First-principles data

Calculations on a fluorine atom occupying an oxygen lattice site (FO) (site 1 of 3) in RuIr3O8 [Cmmm, No. 65] (12.5% F) with DFT (PBEsol) yield an electronic density of states near the Fermi level (within about 0.4 eV) of 0.470 states/eV per atom. As measured, bulk CeO2 (cubic fluorite, Fm-3m) has a smallest direct gap of 3.27 eV (powder, UV-vis absorption). Calculations on fluorite ceria(111) surface (12.5 Å film) with HSE06 hybrid DFT yield a calculated direct band gap of 3.640 eV. Calculations on SnSi2Ge3 [P3m1, No. 156] with PET-OMAD-S (machine-learned potential) yield a mean atomic volume of 23.5 Å³/atom. Calculations on a scandium atom occupying a titanium lattice site (ScTi) in Mn2TiSnO6 [R3, No. 146] (1 in 4) with DFT (PBE) yield a net μ_spin per cell of 0.982 μB and a max. atomic spin moment ms of 4.034 μB. With DFT (PBEsol), we obtain for MgH2MoO5 [P-1, No. 2] (remark: doubtful) a mh* (harmonic average over directions) of 5.091 mₑ. Calculations on CdHgSTe(11-20) surface [R3m, No. 160] (4.4 Å film) with HSE06 hybrid DFT yield a calculated energy band gap of 2.39 eV. Calculations on NiAg3Cu4 [Cm, No. 8] with SevenNet-l3i5 (machine-learned potential) yield a mean atomic volume of 14.2 Å³/atom. As measured, YNbO4 (C2/c) has a volume of 12.36 Å³/atom (diffraction). With DFT (PBE), we obtain for yttrium niobate [Imm2, No. 44] a mean atomic volume of 22.2 Å³/atom. With DFT-LDA, we obtain for hafnium diselenide(001) surface [P21/c, No. 14] (16.2 Å film) an EA of 4.78 eV. Calculations on WC-type tantalum nitride(11-20) surface (8.8 Å film) with DFT-LDA yield an electronic density of states near the Fermi level (within about 0.2 eV) of 0.505 states/eV per atom. With DFT (PBEsol), we obtain for Ru2PtNi2Al5 [P4/mmm] an electronic density of states near the Fermi level (within about 0.2 eV) of 0.457 states/eV per atom, a polycrystalline shear modulus in the Voigt-Reuss-Hill approximation of 89.79 GPa, a Hill-averaged Young's modulus of 233.4 GPa, an elastic modulus C11 of 264.5 GPa, an elastic modulus C12 of 168.5 GPa and an elastic modulus C13 of 141.2 GPa. Measurements on bulk SnS (Pnma) find a band gap of 1.06 eV (single crystal, 300 K, indirect, XPS and IPES). With HSEsol, we obtain for the (110) surface of α-SnS [Pnma] (7.6 Å film) a calculated energy band gap of 1.54 eV. Calculations on CoAuAgGa [P4mm] with DFT (PBEsol) yield a calculated energy band gap of 0.00 eV. Calculations on a neutral vacant indium site (VIn) in InLiO [Cmmm, No. 65] (under -0.8% of biaxial strain in the (110) plane (on the ordered crystal's own axes), 24-atom cell) with DFT-LDA yield a mean outward relaxation of the nearest neighbours around the defect of 0.342 Å and a maximum host-atom displacement of 0.871 Å. With DFT-LDA, we obtain for a sheet of SnPtSe4 [P21/m, No. 11] (1 layer) an EA of 4.65 eV. Calculations on C substituting for N (site 2 of 7) in Al4B4N7As [Pm] (3.57% C) with DFT-LDA (remark: doubtful: the k-mesh, or the interpolation on it, may be too coarse) yield an electronic density of states near the Fermi level (within about 0.4 eV) of 0.018 states/eV per atom. Calculations on a (0001) film of Ag (about 14 Å thick, with Fe for the outermost Ag) with DFT-LDA yield an electronic density of states near the Fermi level (within about 0.2 eV) of 1.139 states/eV per atom and a DOS spin polarization near EF of -70.47 %. Calculations on a neutral Y interstitial in LaYTa2O8 [P2] (24-atom cell) with DFT (PBE) (remark: doubtful) yield a net μ_spin per cell of 1 μB and a max. atomic spin moment ms of 0.368 μB. In experiments on undoped Ga0.25Al0.75As (alloy, F-43m), the band gap is 2.0 eV (300 K, indirect, Schottky barrier photoresponse). With revPBE, we obtain for a neutral vacant gallium site (VGa) in ordered Ga0.25Al0.75As [P1, No. 1] (32-atom cell) a calculated largest spacing between adjacent energy levels near the Fermi level of 1.298 eV and a calculated gap between the highest occupied and lowest unoccupied levels of 0.000 eV. With DFT (PBEsol), we obtain for a neutral vacant silver site (VAg) in chalcopyrite silver aluminum selenide [I-42d, No. 122] (32-atom cell) a mean outward relaxation of the nearest neighbours around the defect of -0.192 Å and a maximum host-atom displacement of 0.211 Å. With r²SCAN+D3(BJ), we obtain for a cesium atom occupying a potassium lattice site (CsK) in monoclinic potassium hexachlorostannate (1 in 8) (remark: doubtful: it includes the strain energy of another functional's geometry) a ΔE_sub of -0.18 eV. Calculations on InGaSe3 [R3m, No. 160] with PBE+D4 yield an E_f of -0.51 eV per atom. With r²SCAN+SOC, we obtain for NiCuAl5 [R3m] an electronic density of states near the Fermi level (within about 0.4 eV) of 0.359 states/eV per atom. With r2SCAN meta-GGA, we obtain for Na2H6SeSO10 [P1, No. 1] a polycrystalline shear modulus in the Voigt-Reuss-Hill approximation of 12.95 GPa, a Hill-averaged Young's modulus of 33.62 GPa, a NaH3SO5–NaH3SeO5 mixing energy (Cc endmembers as reference) of 0.535 meV/atom, a polycrystalline Poisson's ratio ν (Hill average) of 0.298, a longitudinal sound velocity vl (polycrystalline) of 4.314 km s⁻¹ and a speed of sound (shear waves, polycrystal) of 2.313 km s⁻¹.